First-principles data

According to MACE-MPA-0 (machine-learned potential), Hf2CrZn (P4/mmm) has a single-crystal elastic constant C44 of 58.82 GPa, a ν_VRH of 0.296, a longitudinal wave speed cL in a polycrystal of 3.900 km/s, an isotropic aggregate VS of 2.099 km/s and a θD from elastic constants of 268.4 K.

According to r2SCAN meta-GGA, fcc Pt has a single-crystal elastic constant C44 of 71.77 GPa, a ν_VRH of 0.398, a longitudinal wave speed cL in a polycrystal of 4.038 km/s, an isotropic aggregate VS of 1.663 km/s and a θD from elastic constants of 225.1 K. Measurements on it find a C44 of 76.5 GPa (fcc), a Poisson's ratio of 0.377 (293 K), a longitudinal speed of sound of 3.96 km/s (298 K), a transverse speed of sound of 1.67 km/s (298 K) and a Debye temperature of 230 K (moderate-temperature value).

According to PET-OMat-S (machine-learned potential), In3Ga4SbAs6 (No. 160) has a single-crystal elastic constant C44 of 24.79 GPa, a ν_VRH of 0.266, an empirically predicted hardness HV of 4.250 GPa, a longitudinal wave speed cL in a polycrystal of 4.116 km/s, an isotropic aggregate VS of 2.325 km/s and a θD from elastic constants of 255.9 K.

At the MACE-MPA-0 (machine-learned potential) level, PbSi6CGe6 (R3m) shows a single-crystal elastic constant C44 of 26.88 GPa, a ν_VRH of 0.306, a longitudinal wave speed cL in a polycrystal of 4.978 km/s, an isotropic aggregate VS of 2.631 km/s and a θD from elastic constants of 315.7 K.

According to PET-OMAD-S (machine-learned potential), Ca4Ag4Bi3Sb (No. 107) has a single-crystal elastic constant C44 of 17.18 GPa, a ν_VRH of 0.300, a longitudinal wave speed cL in a polycrystal of 3.162 km/s, an isotropic aggregate VS of 1.688 km/s and a θD from elastic constants of 190.5 K.

At the SevenNet-l3i5+D3(BJ) (machine-learned potential) level, NaYSn2O6 (No. 123) shows a single-crystal elastic constant C44 of 59.41 GPa, a ν_VRH of 0.290, a longitudinal wave speed cL in a polycrystal of 6.808 km/s, an isotropic aggregate VS of 3.700 km/s and a θD from elastic constants of 522.5 K.

According to DFT (PBEsol), KTlBiH (P3m1) has a single-crystal elastic constant C44 of 10.10 GPa, a ν_VRH of 0.261, a longitudinal wave speed cL in a polycrystal of 2.195 km/s, an isotropic aggregate VS of 1.248 km/s and a θD from elastic constants of 134.6 K.

At the PET-MAD-S 1.6 (machine-learned potential) level, Ta3Al2S6 (No. 155) shows a single-crystal elastic constant C44 of 30.30 GPa, a ν_VRH of 0.214, a longitudinal wave speed cL in a polycrystal of 4.392 km/s, an isotropic aggregate VS of 2.648 km/s and a θD from elastic constants of 335.3 K.